Computed values

Compound; Space group; Method; Volume per atom [Å3/atom]; measured
CdI2-type magnesium diiodide; -; rVV10; 35; volume = 34.18 Å³/atom (150 K, diffraction)
NaYbS2; R-3m; r2SCAN+D3; 21; volume = 21.68 Å³/atom (293 K, diffraction)
antifluorite dimagnesium germanide; #225; rVV10; 22; -
NaCl-type hafnium(IV) carbide; -; HSEsol; 12; -
chernovite-(Y) (yttrium orthoarsenate); -; DFT-HSE06; 13; volume = 12.40 Å³/atom (diffraction)
L21 Pd2ZrAl; -; DFT-r2SCAN; 17; -
niobium(III) nitride; #225; MS2; 11; volume = 10.52 Å³/atom (diffraction)
Pb4(BO3)2(SO4); P21/c; SCAN; 15; volume = 14.55 Å³/atom (294 K, diffraction)
Tl2Hg3Te4; #15; BEEF-vdW; 37; volume = 31.42 Å³/atom (293 K, diffraction)
zinc blende beryllium selenide; #216; DFT-r2SCAN; 17; -
SnGeS3; #14; DFT-PBE; 28; volume = 24.47 Å³/atom (diffraction)
beta-brass (CuZn); Pm-3m; MS2; 12; volume = 12.77 Å³/atom (diffraction)
klockmannite cupric selenide; #194; PBE0; 20; volume = 19.31 Å³/atom (diffraction)
Ba2In2Se5; Pbca; vdW-DF3-opt2; 31; volume = 30.57 Å³/atom (diffraction)
1T-zirconium(IV) selenide; #164; DFT-r2SCAN; 27; -
chalcopyrite TlCuSe2; -; revPBE+D3; 25; volume = 24.81 Å³/atom (diffraction)
NiAs-type nickel sulphide; -; vdW-DF3-opt2; 13; volume = 13.60 Å³/atom (diffraction)
CuMnO2; #12; DFT-HSE06; 12; volume = 11.38 Å³/atom (diffraction)
double perovskite Cs2TlAgBr6; -; PBE+D3; 35; -
gadolinium monosilicide; #62; r2SCAN+rVV10; 22; volume = 22.12 Å³/atom (diffraction)
orthorhombic heptachromium tricarbide; -; DFT-r2SCAN; 9; volume = 9.63 Å³/atom (diffraction)
inverse spinel magnesium thioindate; #74; DFT-HSE06; 22; MgIn2S4 (Fd-3m): volume = 21.80 Å³/atom (diffraction)
osmium sesquisilicide; #60; revTPSS; 14; volume = 13.74 Å³/atom (diffraction)
cubic rubidium tetrahydridoborate; #216; DFT-PBE; 15; -